{"formula": "copper molybdate-III", "xc": "r2SCAN", "remark": "not the ground state; without LO-TO splitting", "highest optical phonon frequency at Γ [cm-1]": 875}
{"formula": "As3 P1 Si2 Zn2", "sg": "#5", "xc": "WC", "formation energy [eV atom⁻¹]": -0.16}
{"formula": "Ca1 In2 Ni1", "sg": "#63", "xc": "r2SCAN", "formation energy [eV atom⁻¹]": -0.44}
{"formula": "β1-Cu₃Al", "sg": "#225", "case": "uniaxially strained by -0.75% along [111]", "xc": "r2SCAN", "remark": "without LO-TO splitting", "highest optical phonon frequency at Γ [cm-1]": 311}
{"formula": "Ga1 Nb2 P1", "sg": "#166", "case": "in the Zr₂GaP lattice", "xc": "HSE06", "remark": "without LO-TO splitting", "highest optical phonon frequency at Γ [cm-1]": 371}
{"formula": "Ca1 F6 Ge1", "sg": "#148", "xc": "HSE06", "formation energy [eV atom⁻¹]": -3.20}
{"formula": "Cs1 Rb1 S1", "sg": "#216", "xc": "PBEsol", "formation energy [eV atom⁻¹]": -1.04}
{"formula": "Ag2 Cu3 Sr1", "sg": "#191", "xc": "OFR2", "V/N [Å³/atom]": 17.7}
{"formula": "Ga1 Ge1 I1 O6", "sg": "#149", "xc": "r2SCAN+rVV10", "average electron effective mass [m0]": 0.82}
{"formula": "Au1 V8", "sg": "#139", "case": "under biaxial strain of +1% in the (001) plane", "xc": "r2SCAN", "remark": "without LO-TO splitting", "highest optical phonon frequency at Γ [cm-1]": 338}
{"formula": "magnesium sesquicarbide", "sg": "#58", "case": "strained +4.5% in shear between [001] and [010]", "xc": "r2SCAN", "static k value": 10.2}
{"formula": "YPt2Zn", "sg": "P4/mmm", "xc": "N12", "V/N [Å³/atom]": 17.2}
{"formula": "Ag1 Al1 Cd2 Te4", "sg": "#121", "case": "at p = 4.5 GPa", "xc": "PBEsol", "V/N [Å³/atom]": 29.5}
{"formula": "monoclinic VBiO4", "sg": "C2/c", "xc": "HSE06", "remark": "without LO-TO splitting", "highest optical phonon frequency at Γ [cm-1]": 857, "measured": "highest zone-centre phonon 831 cm⁻¹ (295 K, Raman scattering)"}
{"formula": "Ag1 Ni1 Ti1", "sg": "#107", "xc": "LAK", "calculated band-gap energy [eV]": 0.00}
{"formula": "B1 titanium carbide", "case": "uniaxially strained by +0.5% along [110]", "xc": "GFN1-xTB (tight binding)", "V/N [Å³/atom]": 9.8, "measured": "unstrained TiC (Fm-3m): volume 10.13 Å³/atom (diffraction)"}